crystal & symmetry & system & functional & remark & result & experiment \\
\hline
InB4N2As3 & R3m & - & vdW-DF3-opt2 & - & DOS near E$_F$ (about ±0.2 eV) 0.113 states/eV per atom & - \\
pyrite-type PbO2 & Pa-3 & - & GAM & - & mean atomic volume 13.8 Å³/atom & PbO2 (P42/mnm): volume 13.88 Å³/atom (diffraction) \\
SbI$_3$Cl$_8$ & P-1 & - & DFT-LDA & - & m$_e$* 1.42 m0 & - \\
Nb$_{10}$Pb$_7$ & P-31m & - & r2SCAN meta-GGA & - & length of lattice vector a 8.275 Å; unit-cell edge length c 6.078 Å; theoretical density 10.96 g/cm3; average nearest-neighbour interatomic distance 2.865 Å; shortest Pb–neighbor distance in the first coordination shell 2.835 Å; distance from lead to the furthest atom in its first coordination sphere 3.742 Å & - \\
NiRuAl$_3$ & Cmmm & - & r2SCAN meta-GGA & - & E$_{form}$ -0.61 eV atom⁻¹ & - \\
ordered Mg$_{0.5}$Cd$_{0.5}$S$_{0.5}$Te$_{0.25}$Se$_{0.25}$ & P4/mmm & - & PET-MAD-S 1.6 (machine-learned potential) & - & shear modulus (VRH average) 35.19 GPa; Young's modulus (Voigt–Reuss–Hill average) 89.80 GPa; c$_{11}$ 119.0 GPa; c$_{12}$ 43.04 GPa; c$_{13}$ 40.98 GPa; c$_{33}$ 112.9 GPa & - \\
tetragonal Cu$_{2}$CeSi$_{2}$ & I4/mmm & under 12 GPa & r2SCAN meta-GGA & - & ΔV/V$_0$ -7.758 % & - \\
1T-palladium ditelluride & - & - & r2SCAN meta-GGA & - & DOS near E$_F$ (about ±0.2 eV) 0.466 states/eV per atom; Fermi-surface average of v$_F$ 6.253 10⁵ m/s & - \\
Cd$_3$CaO$_4$ & Cmmm & - & WC & doubtful: the gap is so narrow that the bands may be crossed or inverted & calculated E$_g$^dir 0.145 eV & - \\
rock-salt lead sulfide & - & biaxial ε$_∥$ = +1%, (110) plane & r2SCAN meta-GGA & - & lowest zone-centre optic mode frequency (negative when imaginary) -26.15 cm-1 & - \\
MnFe$_3$ & R-3m & +2.4% axial strain in the [0001] direction & DFT-LDA & - & magnetization M 1.72 μB/atom & - \\
Na$_2$TlInCl$_4$ & Imma & at the lattice parameters of Na$_2$TlInBr$_4$ & HSE06 hybrid DFT & - & average nearest-neighbour interatomic distance 3.122 Å; mean bond length between the Cl site and its 6 nearest neighbours 3.192 Å & - \\
LuSe$_5$ & Cmcm & biaxial ε$_∥$ = -3%, (010) plane & r²SCAN+D3(BJ) & - & length of lattice vector a 3.743 Å; b 15.01 Å; unit-cell edge length c 10.85 Å; theoretical density 6.212 g/cm3; average nearest-neighbour interatomic distance 2.583 Å; shortest Se–neighbor distance in the first coordination shell 2.407 Å & - \\
palmierite-type Ba$_3$Nb$_2$O$_8$ & - & biaxial ε$_∥$ = +1%, (0001) plane & revTPSS & doubtful & harmonic average of the effective mass of holes over crystal directions 3.083 m0 & - \\
C$_5$H$_{13}$Cl$_3$N$_2$Cd & P2$_1$ & at the lattice parameters of C$_5$H$_{13}$Cl$_3$N$_2$Zn & DFT-LDA & - & m$_e$* 1.30 m0 & - \\
Ti$_3$Co$_2$Cu$_2$ & I4/mmm & - & DFT (PBEsol) & - & mean atomic volume 12.9 Å³/atom & - \\
Hf3SSeTe4 & P3m1 & - & rev-vdW-DF2 & - & E$_{form}$ -1.04 eV atom⁻¹ & - \\
Zn$_3$PbTe$_4$ & Pm-3m & - & optB88-vdW & - & DOS near E$_F$ (about ±0.2 eV) 0.280 states/eV per atom & - \\
Pb$_2$Se$_3$ & R-3c & biaxial ε$_∥$ = -0.5%, (0001) plane & TM & - & DOS near E$_F$ (about ±0.2 eV) 0.837 states/eV per atom & - \\
yttrium nickelate & Pnma & - & r2SCAN meta-GGA & - & DOS near E$_F$ (about ±0.4 eV) 0.127 states/eV per atom; spin polarization around the Fermi energy 98.10 %; max. atomic spin moment m$_s$ 0.940 Bohr magnetons & YNiO3 (phase not stated): ordered moment 0.7 μB (for Ni, Ni4+ site, contracted octahedra, neutron diffraction) \\
Fe$_6$C$_3$N$_2$ & R-3m & - & r²SCAN+rVV10 & - & DOS near E$_F$ (about ±0.4 eV) 0.792 states/eV per atom & - \\
Mg$_2$PbHg$_4$S$_7$ & R3m & - & PET-OMat-S (machine-learned potential) & - & E$_{form}$ -0.51 eV atom⁻¹ & - \\
ordered PbSe$_{0.8}$Te$_{0.2}$ & I4/mmm & - & r2SCAN meta-GGA & - & m$_e$* 0.16 m0 & - \\
TaCo2Al5 & I4/mmm & at 1.5 GPa & EAM (force field) & doubtful: it relaxed to a cell whose proportions differ from the given one's by over 8% & mean atomic volume 14.9 Å³/atom & - \\